Calculated properties

Compound	Symmetry	Case	Method	Remark	Volume [Å³ per atom]	expt.
orthorhombic TiSi	Cmmm	(010) plane strained biaxially by +3%	RPBE	-	15.0	-
trigonal ordered Mg0.25Zn0.75O	P3m1	(0001) plane strained biaxially by +2%	PET-OMAD-S (machine-learned potential)	-	12.0	-
hexagonal ordered W0.5Mo0.5Co3	P-6m2	P = 20 GPa	r2SCAN meta-GGA	doubtful	10.6	-
rhombohedral ordered Ta0.5Nb0.5Si	R-3m	P = 4 GPa	r2SCAN meta-GGA	-	16.5	-
GaAlNSb	Pmm2	-	DFT (PBEsol)	-	18.4	-
NiCu	Cmmm	at 9 GPa	EAM (force field)	-	10.9	-
orthorhombic ordered Sn0.125Ge0.875	Pmm2	-	PET-OMat-S (machine-learned potential)	-	25.4	-
monoclinic WO3	P21/c	-	DFT (PBEsol)	-	13.7	volume 13.24 Å³/atom (diffraction)
TiW	P21/m	+1.5% biaxial strain in the (001) plane	r2SCAN meta-GGA	-	16.3	-
monoclinic MgMnO2	C2/m	-	DFT (PBEsol)	-	10.0	-
Ge3As4	I-43d	+0.8% biaxial strain in the (001) plane	DFT (PBEsol)	-	22.1	-
tetragonal SrHfO3	-	-	SevenNet-l3i5 (machine-learned potential)	-	13.9	-
ScAl3N4	P-43m	-	LAK	-	11.5	-
hexagonal InVO2Se2	P-6m2	-	PBE+D3(BJ)	-	15.9	-
InGaAl2N4	P3m1	-	r2SCAN meta-GGA	-	11.9	-
LaAlH6	R-3m	-0.5% biaxial strain in the (0001) plane	MACE-MPA-0+D3(BJ) (machine-learned potential)	-	9.4	-
monoclinic Mg6CdZnO8	C2/m	-	DFT (PBE)	-	10.2	-
rhombohedral TaVMoC2	R3m	uniaxial strain ∥ [1-100]: +4.5%	PET-OMat-S (machine-learned potential)	-	11.8	-
tetragonal RhCuAl4	I422	uniaxial strain ∥ [001]: -2%	DFT (PBEsol)	doubtful: the run may have ended in a false, metastable or unconverged electronic or spin state	14.8	-
trigonal Ge2InGaTe5	P3m1	(0001) plane strained biaxially by +2%	rev-vdW-DF2	-	28.6	-
monoclinic Ca2WMoO8	C2	uniaxial strain ∥ [010]: -2.4%	PET-MAD-S 1.6+D3(BJ) (machine-learned potential)	-	13.3	-
CaF2-type NiSi2	-	uniaxial strain ∥ [001]: -1.6%	GFN1-xTB (tight binding)	-	15.0	unstrained NiSi2 (Fm-3m): volume 13.17 Å³/atom (diffraction)
cubic KCaSnNbO6	F-43m	-	MACE-MPA-0 (machine-learned potential)	-	13.4	-
cubic HfSi5N8	F-43m	-	GFN1-xTB (tight binding)	-	9.7	-
cubic Ge3N4	I-43d	P = 4 GPa	SevenNet-0 (machine-learned potential)	-	11.3	-
monoclinic InGa6AlN8	Cm	uniaxial strain ∥ [100]: -3%	DFT (PBEsol)	-	11.5	-
trigonal Mo4SSeTe6	P3m1	-	rev-vdW-DF2	-	23.7	-
orthorhombic GeSi2O6	C222	-	DFT-LDA	-	14.2	-
SiC	P63/mmc	-	GFN1-xTB (tight binding)	-	17.4	SiC (R3m): volume 10.35 Å³/atom (diffraction)
beta-SrSi2	I41/amd	-1.2% uniaxial strain along [001]	r2SCAN meta-GGA	-	22.6	unstrained SrSi2 (I41/amd): volume 22.63 Å³/atom (diffraction)
hexagonal ordered In0.5Ga0.5Te	P-6m2	-	PBE+D3	-	34.2	-
orthorhombic ordered MoS0.5Se1.5	Pmn21	(001) plane strained biaxially by -0.8%	MACE-MPA-0+D3(BJ) (machine-learned potential)	-	19.5	-